With PET-OMAD-S (machine-learned potential), we obtain for Ti3Ru2Os (P-3m1) a transverse speed of sound in a polycrystal of 3.219 km/s and an elastic Debye temperature of 441.4 K.
With PET-OMAD-S (machine-learned potential), we obtain for ordered Mg0.5Cd0.5Te (Cm) a transverse speed of sound in a polycrystal of 1.573 km/s and an elastic Debye temperature of 162.9 K.
With PBEsol, we obtain for Hf3TaC4 (Pm-3m) a transverse speed of sound in a polycrystal of 3.995 km/s and an elastic Debye temperature of 575.9 K.
Calculations on ordered Zn0.5Hg0.5Se (P-4m2) with PBEsol yield a transverse speed of sound in a polycrystal of 1.686 km/s and an elastic Debye temperature of 191.6 K.
With PBEsol, we obtain for GaBAsSb (R3m) (+2.4% biaxial strain in the (0001) plane) a transverse speed of sound in a polycrystal of 3.169 km/s and an elastic Debye temperature of 376.7 K.
With PBEsol, we obtain for InAl2P2As (P3m1) a transverse speed of sound in a polycrystal of 3.187 km/s and an elastic Debye temperature of 372.9 K.
With PBE, we obtain for K4H3Br (Pm-3m) a transverse speed of sound in a polycrystal of 2.305 km/s and an elastic Debye temperature of 246.8 K.
Calculations on Hf4CN3 (Pm-3m) with PET-OMAD-S (machine-learned potential) yield a transverse speed of sound in a polycrystal of 3.514 km/s and an elastic Debye temperature of 512.4 K.
With PET-OMAD-S (machine-learned potential), we obtain for ordered YSe0.5S0.5 (P4/mmm) a transverse speed of sound in a polycrystal of 2.467 km/s and an elastic Debye temperature of 295.9 K.
With PBEsol, we obtain for Li4HI3 (Pm-3m) a transverse speed of sound in a polycrystal of 2.077 km/s and an elastic Debye temperature of 239.8 K.
Measurements on unstrained Mg2Si (Fm-3m) find a Debye temperature of 398 K. Calculations on antifluorite magnesium silicide (-0.75% uniaxial deformation along [110]) with PBEsol yield a transverse speed of sound in a polycrystal of 4.709 km/s and an elastic Debye temperature of 560.9 K.
When ZnS (F-43m) is measured, the transverse speed of sound is 2.776 km/s (295 K, Voigt-Reuss-Hill average of measured elastic constants). When ZnS (phase not stated) is measured, the Debye temperature is 315 K. Calculations on wurtzite zinc sulfide (P63mc) (input structure: wurtzite (B4)) with PBEsol yield a transverse speed of sound in a polycrystal of 2.836 km/s and an elastic Debye temperature of 352.4 K.
In the lab, Ca0.5Sr0.5F2 (alloy, Fm-3m) shows a Debye temperature of 346 K (diffraction, X-ray Debye-Waller factor). With PBEsol, we obtain for SrCaF4 (P4/mmm) a transverse speed of sound in a polycrystal of 3.100 km/s and an elastic Debye temperature of 421.3 K.
With PBEsol+D3(BJ), we obtain for ordered K2Te0.75Se0.25 (Pm-3m) a transverse speed of sound in a polycrystal of 1.693 km/s and an elastic Debye temperature of 166.2 K.
Experiment gives CaMgC2O6 (R-3) a transverse speed of sound of 4.23 km/s (dolomite, isotropic polycrystalline average) and a Debye temperature of 602.5 K (single crystal, 298 K, from elastic constants, Hill average from single-crystal elastic constants, ultrasonic pulse). With PET-OMAD-S (machine-learned potential), we obtain for dolomite CaMgC2O6 (R-3) a transverse speed of sound in a polycrystal of 3.925 km/s and an elastic Debye temperature of 593.3 K.
With PBEsol, we obtain for Ba2NH (R-3m) (+0.5% biaxial strain in the (0001) plane) a transverse speed of sound in a polycrystal of 2.030 km/s and an elastic Debye temperature of 234.8 K.
With PBEsol, we obtain for Sc4NiPd3Sb4 (P-43m) a transverse speed of sound in a polycrystal of 2.789 km/s and an elastic Debye temperature of 340.0 K.
Calculations on ordered Cd0.25Hg0.75S (P-43m) with PET-OMAD-S (machine-learned potential) yield a transverse speed of sound in a polycrystal of 1.459 km/s and an elastic Debye temperature of 167.4 K.
Calculations on Zn4S3O (P-43m) with PET-OMAD-S (machine-learned potential) yield a transverse speed of sound in a polycrystal of 2.749 km/s and an elastic Debye temperature of 356.1 K.
Calculations on ordered Hf0.25Ti0.75C (Pm-3m) with PET-OMAD-S (machine-learned potential) yield a transverse speed of sound in a polycrystal of 4.479 km/s and an elastic Debye temperature of 672.5 K.
With PBEsol, we obtain for ordered Mg0.5Zn0.5S0.5Se0.5 (P3m1) (biaxially strained by -1% in the (0001) plane) a transverse speed of sound in a polycrystal of 2.368 km/s and an elastic Debye temperature of 282.4 K.
Calculations on NiRu2Ga3 (P-3m1) with PET-OMAD-S (machine-learned potential) yield a transverse speed of sound in a polycrystal of 2.866 km/s and an elastic Debye temperature of 407.7 K.
Calculations on wurtzite SiGe (P63mc) (-1.6% biaxial strain in the (0001) plane) with PBEsol yield a transverse speed of sound in a polycrystal of 3.795 km/s and an elastic Debye temperature of 456.8 K.
With PBEsol, we obtain for CuAu-ordered GaAlN2 (P-4m2) a transverse speed of sound in a polycrystal of 4.852 km/s and an elastic Debye temperature of 723.6 K.
Calculations on ordered AlSb0.25As0.75 (I-42m) with PBEsol yield a transverse speed of sound in a polycrystal of 3.057 km/s and an elastic Debye temperature of 349.2 K.
With PBEsol, we obtain for AlGaP2 (R3m) a transverse speed of sound in a polycrystal of 3.891 km/s and an elastic Debye temperature of 472.2 K.
With PBEsol, we obtain for Be3HgTe4 (P-43m) a transverse speed of sound in a polycrystal of 2.148 km/s and an elastic Debye temperature of 243.8 K.
Calculations on AlB2P2As (I-4m2) with PBEsol yield a transverse speed of sound in a polycrystal of 5.079 km/s and an elastic Debye temperature of 678.1 K.
Calculations on ordered Si0.5Ge0.25Sn0.25 (Pmm2) (biaxially strained by +2.25% in the (001) plane) with PBEsol yield a transverse speed of sound in a polycrystal of 3.189 km/s and an elastic Debye temperature of 361.9 K.
With PBEsol, we obtain for CdZnS2 (P-4m2) (+1.2% biaxial strain in the (001) plane) a transverse speed of sound in a polycrystal of 2.298 km/s and an elastic Debye temperature of 274.3 K.
With PBEsol, we obtain for Ag2BrCl (P4/mmm) a transverse speed of sound in a polycrystal of 1.215 km/s and an elastic Debye temperature of 147.5 K.
Calculations on L12 PdAu3 (Pm-3m) with PBEsol yield a transverse speed of sound in a polycrystal of 1.252 km/s and an elastic Debye temperature of 167.0 K.